DFT results

compound  symmetry  experimental value  method  remark  result
LuCo4B  P6/mmm, No. 191  saturation moment per atom 0.357 μB  DFT-r2SCAN  the magnetic order is undecided  maximum on-site magnetic moment 1.92 μ_B; saturation magnetization 0.74 T; abs(P(EF)) 32 %
Ta2MnCo4Ir  P4/mmm, No. 123  -  DFT-PBE  -  maximum on-site magnetic moment 2.04 μ_B; saturation magnetization 0.00 T; abs(P(EF)) 0.0 %; energy by which FM order is favored over the best competing order -36 meV per magnetic atom
Cr2O3  R-3  Cr2O3 (corundum, R-3c): ordered moment 2.76 μB (for Cr, extrapolated to 0 K)  PBE+U  -  maximum on-site magnetic moment 2.51 μ_B; saturation magnetization 1.34 T; energy by which FM order is favored over the best competing order 13 meV per magnetic atom
KBaFeO2  P4/nmm, No. 129  -  DFT-r2SCAN  the magnetic order is undecided  maximum on-site magnetic moment 2.39 μ_B; saturation magnetization 0.34 T; abs(P(EF)) 100 %; energy by which FM order is favored over the best competing order 0.0 meV per magnetic atom
Ti4MoSi2B  Fmmm  -  DFT-r2SCAN  -  maximum on-site magnetic moment 0.15 μ_B; saturation magnetization 0.06 T; abs(P(EF)) 9 %; energy by which FM order is favored over the best competing order 5 meV per magnetic atom
orthorhombic Cr2Mo3O12  -  -  r2SCAN+U  -  maximum on-site magnetic moment 2.36 μ_B; saturation magnetization 0.00 T; energy by which FM order is favored over the best competing order -9 meV per magnetic atom
LaAc3Fe4O12  Pmc21, No. 26  -  r2SCAN+U  -  maximum on-site magnetic moment 3.91 μ_B; saturation magnetization 0.00 T; energy by which FM order is favored over the best competing order -262 meV per magnetic atom
BaYMn2O5  P4/mmm  BaYMn2O5 (P4/nmm): ordered moment 2.91 μB (for Mn, powder neutron diffraction), saturation moment per atom 0.1056 μB (powder, magnetization)  DFT-PBE  -  maximum on-site magnetic moment 3.37 μ_B; saturation magnetization 0.00 T; abs(P(EF)) 0.0 %; energy by which FM order is favored over the best competing order -168 meV per magnetic atom
MgMn2NiP2  P-4m2, No. 115  -  DFT-r2SCAN  -  maximum on-site magnetic moment 3.68 μ_B; saturation magnetization 0.00 T; abs(P(EF)) 0.0 %; energy by which FM order is favored over the best competing order -338 meV per magnetic atom
TlCrCl3  I4/m  -  DFT-PBE  -  maximum on-site magnetic moment 2.95 μ_B; saturation magnetization 0.00 T; energy by which FM order is favored over the best competing order -283 meV per magnetic atom
YbNiH6  R-3m, No. 166  -  DFT-r2SCAN  the magnetic order is undecided  maximum on-site magnetic moment 0.19 μ_B; saturation magnetization 0.01 T; abs(P(EF)) 78 %; energy by which FM order is favored over the best competing order 4 meV per magnetic atom
BaNiO2  Ima2  -  r2SCAN+U  -  maximum on-site magnetic moment 1.50 μ_B; saturation magnetization 0.00 T; energy by which FM order is favored over the best competing order -87.2 meV per magnetic atom
K2CrCl4  I4/mmm  -  DFT-r2SCAN  -  maximum on-site magnetic moment 3.49 μ_B; saturation magnetization 0.25 T; energy by which FM order is favored over the best competing order 0.0 meV per magnetic atom
Cs2IrF6  P-3m1, No. 164  -  DFT-r2SCAN  the magnetic order is undecided  maximum on-site magnetic moment 0.52 μ_B; saturation magnetization 0.00 T; energy by which FM order is favored over the best competing order -1 meV per magnetic atom
Na3Cu3Mn2O10  Cm, No. 8  -  r2SCAN+U  -  maximum on-site magnetic moment 2.65 μ_B; saturation magnetization 0.00 T; energy by which FM order is favored over the best competing order -38 meV per magnetic atom
SrTi2O4  Cmcm, No. 63  -  DFT-r2SCAN  -  maximum on-site magnetic moment 0.17 μ_B; saturation magnetization 0.00 T; energy by which FM order is favored over the best competing order -13.6 meV per magnetic atom
TlFe2S3  P21/m  -  DFT-r2SCAN  -  maximum on-site magnetic moment 3.07 μ_B; saturation magnetization 0.00 T; energy by which FM order is favored over the best competing order -547 meV per magnetic atom
UZr2O6  P42/nmc, No. 137  -  DFT-r2SCAN  the magnetic order is undecided  maximum on-site magnetic moment 1.63 μ_B; saturation magnetization 0.00 T; abs(P(EF)) 0.0 %; energy by which FM order is favored over the best competing order 0.0 meV per magnetic atom
MnNi6GeTe  Amm2  -  r2SCAN+rVV10  the magnetic order is undecided  maximum on-site magnetic moment 3.54 μ_B; saturation magnetization 0.00 T; abs(P(EF)) 0.0 %; energy by which FM order is favored over the best competing order -1 meV per magnetic atom
Cr3IrO7F  Amm2, No. 38  -  DFT-r2SCAN  -  maximum on-site magnetic moment 2.08 μ_B; saturation magnetization 0.58 T; abs(P(EF)) 100 %; energy by which FM order is favored over the best competing order 28 meV per magnetic atom
HfFe2Si2  Pbcm, No. 57  -  DFT-PBE  -  maximum on-site magnetic moment 1.38 μ_B; saturation magnetization 0.00 T; abs(P(EF)) 0.0 %; energy by which FM order is favored over the best competing order -47 meV per magnetic atom
AgRuO3  R-3, No. 148  -  DFT-r2SCAN  -  maximum on-site magnetic moment 1.34 μ_B; saturation magnetization 0.00 T; energy by which FM order is favored over the best competing order -132 meV per magnetic atom
Ba9Ni  R3m  -  DFT-r2SCAN  -  maximum on-site magnetic moment 0.13 μ_B; saturation magnetization 0.00 T; abs(P(EF)) 51 %; energy by which FM order is favored over the best competing order 545 meV per magnetic atom
Zr2Ni9Pt  P-4m2, No. 115  -  DFT-r2SCAN  -  maximum on-site magnetic moment 0.77 μ_B; saturation magnetization 0.23 T; abs(P(EF)) 59 %; energy by which FM order is favored over the best competing order 50 meV per magnetic atom